DFT results

We ran DFT (r2SCAN) on ScSn2 (space group I41/amd, tetragonal) and found that its ρλ figure of merit along the worst transport axis is 36.6 ×10⁻¹⁶ Ω m².

When RbLiZrSe3 (space group P21/m, monoclinic) is calculated with r2SCAN+rVV10 shifted to the HSE06 gap, the long-wavelength index of refraction is 2.49, the high-frequency relative permittivity is 6.18, the n at 589 nm is 3.03, the Δn (long-wavelength limit) is 0.301, the Δn(589 nm) is 0.959 and the E_onset (direct absorption, α = 1/μm) is 2.00 eV.

We ran DFT (r2SCAN) on NaIn(BF4)2 (space group P-3) and found that its computed minimum vertical gap between the valence and conduction bands is 5.41 eV.

We ran DFT (r2SCAN) on Ba3CdRuO6 (space group R-3c, rhombohedral) and found that its depth of the other spin channel's band edge below the valence band maximum is 0.55 eV and its energy of the other spin channel's band edge above the conduction band minimum is 1.49 eV.

When Bi2(SeO3)2(SeO4) (space group C2/c, monoclinic) is calculated with DFT (r2SCAN), the bulk modulus K is 35 GPa.

When NaMnHfS4 (space group Cm, monoclinic) is calculated with DFT (r2SCAN), the shortest Mn–S bond length is 2.42 Å, the shortest Hf–S bond length is 2.48 Å and the shortest Na–S bond length is 2.83 Å.

We ran r2SCAN shifted to the HSE06 gap on Li8AmO6 (space group R-3) and found that its computed E_onset − E_g is 0.12 eV, its E_onset (direct absorption, α = 10/μm) is 4.77 eV, its α_dir(589 nm) is 0.00 per μm and its ideal solar conversion efficiency of a 0.5 micron thick PV cell without phonon-assisted absorption is 5.8 %.

We ran hybrid DFT (HSE06) on CaSnN2 (space group I-42d, tetragonal) and found that its computed energy gap is 2.3 eV. In the lab, CaSnN2 (R-3m) shows a band gap of 2.3 eV (UV-vis diffuse reflectance).

We ran DFT (r2SCAN) on V2Co2GaSb (space group I-42d, tetragonal) and found that its Co quadrupolar coupling magnitude is 24.5 MHz, its maximum cobalt nuclear quadrupole resonance (NQR) frequency is 4.80 MHz, its EFG tensor eigenvalue V_zz for Ga is -1.54 ×10²¹ V/m², its (V_xx − V_yy)/V_zz at the Ga site is 0.00, its Ga quadrupolar coupling magnitude is 6.36 MHz and its maximum gallium nuclear quadrupole resonance (NQR) frequency is 3.18 MHz.

We ran DFT (r2SCAN) on PbB2S4 (space group P21/c, monoclinic) and found that its n(Pb 6s) per atom summed over filled states is 2.0, its centroid of the occupied Pb 6s PDOS (E_VBM = 0) is -7.10 eV, its n(Pb 6p) per atom summed over filled states is 1.4, its n(B 2p) per atom summed over filled states is 2.3, its n(S 3p) per atom summed over filled states is 4.4 and its centroid of the occupied S 3p PDOS (E_VBM = 0) is -2.95 eV.

We ran DFT (r2SCAN) on SrAl12O19 (space group P63/mmc, hexagonal) and found that its energy separation between the two highest valence bands is 0.00 eV.

We ran DFT (r2SCAN) on Zr4CoCu (space group P4/mmm, tetragonal) and found that its shortest Zr–Co bond length is 2.80 Å and its shortest Zr–Cu bond length is 2.86 Å.

We ran r2SCAN + spin-orbit coupling on Ba4PtO6 (space group R-3c) and found that its r2SCAN gap with SOC is 2.22 eV.

We ran DFT (r2SCAN) on RhAu2Zn (space group P4/mmm, tetragonal) and found that its computed E_g (with SOC) is 0.00 eV.

When L12 LaSn3 (space group Pm-3m) is calculated with DFT (r2SCAN), the free-carrier plasma frequency is 7.19 eV, the root-mean-square Fermi velocity is 9.39 ×10⁵ m/s and the interconnect figure of merit ρλ is 9.71 ×10⁻¹⁶ Ω m².

We ran DFT (r2SCAN) on Mg6ZnSn (space group P4/mmm, tetragonal) and found that its L* (CIELAB colour) is 91, its a* is -1, its b* (CIELAB color) is 0.00 and its chroma C* is 1.

We ran r2SCAN+rVV10 on DyErCl6 (space group C2, monoclinic) and found that its formation enthalpy is -2.7 eV atom⁻¹.

We ran r2SCAN+rVV10 on AuBO3 (space group P21/c, monoclinic) and found that its mean atoms-in-molecules (AIM) basin volume for Au is 17.2 Å3, its mean atoms-in-molecules (AIM) basin volume for B is 1.6 Å3 and its mean atoms-in-molecules (AIM) basin volume for O is 13.0 Å3.

When KCdRhF6 (space group Imma, orthorhombic) is calculated with DFT (r2SCAN), the formation enthalpy is -2.3 eV atom⁻¹.

We ran r2SCAN+rVV10 on C20H17N3 (space group P21) and found that its effective mass of holes in the b direction is 3.0 m₀ and its hole effective mass along [001] is 8.4 m₀.

We ran DFT (r2SCAN) on Na2CuRhO4 (space group P2/m) and found that its m(Cu) is 0.91 Bohr magnetons and its m(Rh) is 0.17 Bohr magnetons.

When Tl2Te3 (space group C2/c, monoclinic) is calculated with r2SCAN+rVV10, the E_above_hull is 0.0 meV/atom, the cohesive energy (E_coh) is 2.67 eV atom⁻¹, the theoretical density is 7.88 g cm⁻³ and the formation energy per atom including spin-orbit coupling is -0.174 eV atom⁻¹. In the lab, Tl2Te3 (C2/c) shows a formation enthalpy of -90.2 kJ/mol (at 298 K, by electromotive force measurements). In the lab, Tl2Te3 (monoclinic, Cc) shows a density of 7.988 g/cm³ (X-ray density, X-ray diffraction).

We ran DFT (r2SCAN) on La6RuAu5 (space group Immm, orthorhombic) and found that its interband part of Im ε(ω) at a photon energy of 3 eV is 7.4 and its interband part of Im ε(ω) at a photon energy of 5 eV is 9.4.

When Nb4Co5As5 (space group I-4, tetragonal) is calculated with DFT (r2SCAN), the conduction-band density-of-states effective mass is 4.4 m₀, the electron effective density of states (Nc) at 300 K is 2.3e+20 cm⁻³, the energy of the next conduction band above the lowest one is 0.00 eV, the effective mass of a hole (m*_h) is 5.2 m₀, the effective hole mass for density of states calculations is 9.3 m₀ and the effective density of states in the valence band at 300 K is 7.2e+20 cm⁻³.

We ran DFT (r2SCAN) on Ba3InAlSn2 (space group Imm2, orthorhombic) and found that its hyperbolic window width is 0.19 eV and its average interband contribution to Im(ε) in the 800–2500 nm range is 9.9.

We ran r2SCAN shifted to the HSE06 gap on Ba3P3O10Cl (space group Pca21, orthorhombic) and found that its long-wavelength index of refraction is 1.65, its high-frequency relative permittivity is 2.72, its n at 589 nm is 1.66, its Δn (long-wavelength limit) is 0.022, its Δn(589 nm) is 0.023 and its Abbe number is 68.

We ran DFT (r2SCAN) on Lu2Ti2O5Se2 (space group I4/mmm, tetragonal) and found that its electron eff. mass (ab plane) is 0.61 m₀.

When CaZr4Rh5 (space group P4/mmm, tetragonal) is calculated with DFT (r2SCAN), the EFG tensor eigenvalue V_zz for Ca is -2.98 ×10²¹ V/m², the (V_xx − V_yy)/V_zz at the Ca site is 0.00, the Ca quadrupolar coupling magnitude is 2.94 MHz and the maximum calcium nuclear quadrupole resonance (NQR) frequency is 0.630 MHz.

We ran DFT (r2SCAN) on Sr4RhAg3 (space group Pmm2, orthorhombic) and found that its mean atoms-in-molecules (AIM) basin volume for Sr is 22.5 Å3, its mean atoms-in-molecules (AIM) basin volume for Rh is 37.0 Å3 and its mean atoms-in-molecules (AIM) basin volume for Ag is 37.3 Å3.

We ran r2SCAN+rVV10 on GdAtCl2 (space group C2/m, monoclinic) and found that its EFG tensor eigenvalue V_zz for Cl is -3.67 ×10²¹ V/m², its (V_xx − V_yy)/V_zz at the Cl site is 0.55, its Cl quadrupolar coupling magnitude is 7.25 MHz and its maximum chlorine nuclear quadrupole resonance (NQR) frequency is 3.81 MHz.

When PtIn2I8 (space group C2/m, monoclinic) is calculated with r2SCAN+rVV10, the shortest Pt–I bond length is 2.63 Å and the shortest In–I bond length is 2.66 Å.

When V3O5F (space group Pc) is calculated with r2SCAN+U, the elastic constant C11 is 276 GPa, the elastic constant C12 is 173 GPa, the elastic constant C13 is 152 GPa, the elastic constant C22 is 276 GPa, the elastic constant C23 is 154 GPa and the elastic constant C33 is 369 GPa.